compound, space group, case, measured, functional, remark, result
LaZnSi, P-6m2, -, -, r²SCAN, -, shear modulus 63 GPa; Young's modulus 149 GPa
Cs2AgBr3, Pnma, -, -, r2SCAN+rVV10, -, magnetic moment 0.00 μB/atom
reidite-type hafnium orthosilicate, -, -, "HfSiO4 (I41/amd): formation enthalpy = -2050 kJ/mol (powder, 298 K, drop solution calorimetry)", PBE0, -, formation energy -3.24 eV/atom
LiCuSiS3, Cc, -, -, r²SCAN, -, electronic permittivity by r2SCAN 5.76
Fe2CoNiPt2, Fdd2, -, -, r²SCAN, -, calculated band gap 0.00 eV
La3Ga3V2O12, Ia-3d, -, -, r²SCAN, -, volume 12.8 Å³/atom
W7TcSi2, P4/mmm, -, -, r²SCAN, -, shear modulus 168 GPa; Young's modulus 423 GPa
Sr3Y8CrF32, P1, -, -, r2SCAN0, the magnetic order is undecided, magnetic moment 0.09 μB/atom
Ba2BiScO6, Fm-3m, -, -, GGA-PBEsol, -, density 7.14 g/cm³; energy above competing phases -83 meV/atom
V2AsSe, P-6m2, "(100)-oriented surface, slab: large", -, "learned potential, on a structure that it relaxed and DFT didn't", -, "adsorption energy of H by a learned potential, on a structure that it relaxed and DFT didn't -0.46 eV; adsorption energy of S by a learned potential, on a structure that it relaxed and DFT didn't -2.27 eV; adsorption energy of H less that of S by a learned potential, on a structure that it relaxed and DFT didn't 1.81 eV"
Na2Se2O5, P2_1/m, -, -, "derived from HSE06, and from the study of self-trapping (r2SCAN, with the carrier's self-interaction removed), with any spin-orbit correction", -, "calculated band gap, with any spin-orbit shift, less the depth of the self-trapped hole's level 2.36 eV"
gahnite (zinc aluminate), -, N substitutional on O, -, "r2SCAN, against HSE06's band edges", -, "defect's donor level, below the conduction-band bottom 4.74 eV; defect's acceptor level, above the valence-band top 2.34 eV; depth of N's deepest level 2.34 eV"